Calculated properties

PW91 predicts that the (110) surface of L10 MnGa (film 11.3 angstroms in thickness) has a magnetic moment of 1.2 μ_B/atom.
DFT (LDA) predicts that a 2D slab of 1T-vanadium(IV) telluride (P-3m1) (thickness of 2 layers) has a magnetic moment of 0.0 μ_B/atom.
DFT (PBE) predicts that FeCoNi (P2/m) has a magnetic moment of 1.7 μ_B/atom. Experimentally, Fe0.333Co0.333Ni0.333 (alloy, Fm-3m) has a saturation moment per atom of 1.702 μB (5 K, SQUID magnetometry).
DFT (PBEsol) predicts that HfTiV2O8 (Immm) has a magnetic moment of 0.2 μ_B/atom.
DFT (PBEsol) predicts that the (110) surface of MnFePdSi (F-43m) (film 8.2 angstroms in thickness) has a magnetic moment of 1.1 μ_B/atom.
DFT (PBE) predicts that B20 manganese silicide has a magnetic moment of 0.5 μ_B/atom. As measured, MnSi (P213) has a saturation moment per atom of 0.2 μB (B20, spontaneous moment per Mn; helimagnetic in zero field).
DFT (PBE) gives the (001) surface of orthorhombic manganese monophosphide (Pnma) (film 5.8 angstroms in thickness) a magnetic moment of 1.0 μ_B/atom.
DFT (LDA) predicts that ScCoRh (Imma) has a magnetic moment of 0.1 μ_B/atom.
WC predicts that rocksalt chromium mononitride (Fm-3m) (remark: not the ground state) has a magnetic moment of 1.1 μ_B/atom.
DFT (PBE) predicts that L10 CoPt (P4/mmm) has a magnetic moment of 1.1 μ_B/atom. Experimentally, it has a net moment of 1.2 μB/atom.
DFT (PBE) predicts that a film, in (100) orientation, of RhCo (~8 Å thick ({0001} of the parent hexagonal lattice), outermost Co replaced by Al) has a magnetic moment of 0.6 μ_B/atom.
DFT (PBE) gives LaMn2Ge2 (I4/mmm) a magnetic moment of 0.8 μ_B/atom. Measurements on LaMn2Ge2 (I4/mmm) find a saturation moment per atom of 0.62 μB (single crystal, 0 K, magnetization).